First-principles data

InAlPAs [P3m1], -1.6% biaxial strain in the (0001) plane by GGA-PBE → unit-cell edge length a 4.043 Å, c-axis lattice parameter 6.861 Å, crystallographic density D_x 4.236 g/cc, mean nearest-neighbour (NN) spacing 2.483 Å, smallest first-neighbour distance of phosphorus 2.441 Å, maximum first-shell bond length around phosphorus 2.578 Å
Cd5HgS2Se4 [P3m1, no. 156] by PBE+D3 → electron effective mass m* 0.06 m_e
CaSSbY [P4/mmm, no. 123] by SevenNet-0 (machine-learned potential) → Voigt–Reuss–Hill shear modulus 24.67 GPa, polycrystalline Young's modulus (Hill) 63.97 GPa, elastic stiffness c11 83.34 GPa, elastic stiffness c12 53.16 GPa, elastic stiffness c13 21.30 GPa, elastic stiffness c33 112.9 GPa
F3HgSr [R3c, no. 161] by GGA-PBE → volume 19.7 Å³/atom
ordered PbHgSe0.5Te1.5 [Cm, no. 8], uniaxially strained by -1.2% along [010] by GGA-PBE → calculated minimum direct energy gap 0.591 eV
MoSeTe, ultrathin sheet, uniaxial strain of +3% parallel to the shortest primitive vector by GGA-PBE → E_strained − E_unstrained 7.532 meV/atom, σ_2D (uniaxial, tensile positive) 2.359 N/m
Ag2CuSn [Fm-3m, no. 225], P = 12 GPa by r²SCAN → density of states within about 0.2 eV of the Fermi energy 0.202 states/eV per atom
MnCoPdNi [Pmmm] by r²SCAN → total magnetic moment per atom 1.69 μB per atom
Ge2Sc2Te5 [P-3m1, no. 164], +2.4% (0001) biaxial strain by rev-vdW-DF2 → E_strained − E_unstrained 7.893 meV/atom, half-trace of the in-plane stress tensor (compression negative) 1.828 GPa
CrNb2Se4 [C2/m, no. 12], uniaxially strained by -1% along [100] by GGA-PBEsol (remark: doubtful) → volume 17.8 Å³/atom; vs expt.: unstrained CrNb2Se4 (C2/m): volume 19.17 Å³/atom (diffraction)
HfO4W [P4/mmm, no. 123] by GGA-PBEsol → volume 10.1 Å³/atom
ordered Cd0.5Zn0.5O [P3m1, no. 156], -1.5% (0001) biaxial strain by PBEsol0 → calculated bandgap 2.04 eV